Calculations on Fe-langasite Sr<sub>3</sub>Fe<sub>3</sub>Si<sub>2</sub>NbO<sub>14</sub> with DFT (r2SCAN) (remark: not the ground state) yield a largest single-site spin moment (m<sub>max</sub>) of 3.886 Bohr magnetons. When it is measured, the ordered moment is 3.87 μB (for Fe, 1.8 K, neutron powder diffraction).

With DFT (PBEsol), we obtain for Ba2HoTaO6 (I4/m) a largest single-site spin moment (m<sub>max</sub>) of 3.838 Bohr magnetons.

With DFT (r2SCAN), we obtain for a (010) slab of barium nickel tetrafluoride (BaNiF<sub>4</sub>) (Cmc2<sub>1</sub>, no. 36) (21.6 Å film) a largest single-site spin moment (m<sub>max</sub>) of 1.770 Bohr magnetons.

With DFT (LDA), we obtain for a neutral missing carbon atom (VC) (5-fold site) in C2 Cs1 Na1 (Pbcm, no. 57) (32-atom cell) (remark: doubtful: differences from other cells or methods may come from unequal k-meshes, smearings or other settings) a largest single-site spin moment (m<sub>max</sub>) of 1.781 Bohr magnetons.

Calculations on an atomically thin sheet of plutonium(III) bromide (PuBr<sub>3</sub>) (Cmcm, no. 63) (2 layers) with r²SCAN+D3(BJ) yield a largest single-site spin moment (m<sub>max</sub>) of 4.803 Bohr magnetons.

With DFT (PBEsol), we obtain for a (11-20) slab of N4 Nb2 Ta1 V1 (P-6m2, no. 187) (7.2 Å film) (remark: doubtful) a largest single-site spin moment (m<sub>max</sub>) of 0.725 Bohr magnetons.

With DFT (PBEsol), we obtain for the (110) surface of Rb2AgNiF6 (Fm-3m) (5.9 Å film) a largest single-site spin moment (m<sub>max</sub>) of 0.787 Bohr magnetons.

With r²SCAN+D4, we obtain for a neutral missing gallium atom (VGa) (site 3 of 4) in Al2 Ga4 N5 P1 (Cm, no. 8) (36-atom cell) a largest single-site spin moment (m<sub>max</sub>) of 0.521 Bohr magnetons.

Calculations on the (100) surface of Rb2MnHgCl6 (Fm-3m) (14.4 Å film) with DFT (LDA) (remark: not the ground state) yield a largest single-site spin moment (m<sub>max</sub>) of 4.493 Bohr magnetons.

With r²SCAN+rVV10, we obtain for a neutral hydrogen interstitial defect (H<sub>i</sub>) in Ba1 O6 Se2 Sr1 (R-3, no. 148) (30-atom cell) (remark: doubtful: differences from other cells or methods may come from unequal k-meshes, smearings or other settings) a largest single-site spin moment (m<sub>max</sub>) of 0.160 Bohr magnetons.

With r²SCAN+D4, we obtain for a neutral missing indium atom (VIn) (site 3 of 5) in As1 In2 P1 (Pmm2, no. 25) (32-atom cell) a largest single-site spin moment (m<sub>max</sub>) of 0.304 Bohr magnetons.

With HISS, we obtain for a (010) slab of manganese gallium oxide (MnGa<sub>2</sub>O<sub>4</sub>) (C2/m, no. 12) (7.5 Å film) (remark: not the ground state) a largest single-site spin moment (m<sub>max</sub>) of 4.441 Bohr magnetons.

With HSE03, we obtain for a (100) slab of matlockite-type gadolinium oxide chloride (5.8 Å film) a largest single-site spin moment (m<sub>max</sub>) of 6.933 Bohr magnetons.

Calculations on a (001) slab of monoclinic wolframite-type cupric tungstate (5.0 Å film) with hybrid DFT (HSE06) (remark: not the ground state) yield a largest single-site spin moment (m<sub>max</sub>) of 0.768 Bohr magnetons.

Calculations on europium(II) molybdate (EuMoO<sub>4</sub>) (C2/c, no. 15) with PBEsol+SOC (remark: doubtful) yield a largest single-site spin moment (m<sub>max</sub>) of 6.385 Bohr magnetons and a magnitude of the largest atomic orbital magnetic moment of 0.410 Bohr magnetons.

With hybrid DFT (HSE06), we obtain for chlorine-site tellurium (TeCl) (site 1 of 2) in Ca1 Cl2 H1 (P-1, no. 2) (1 in 20) (remark: doubtful: two programs disagree under PBEsol) a largest single-site spin moment (m<sub>max</sub>) of 0.673 Bohr magnetons.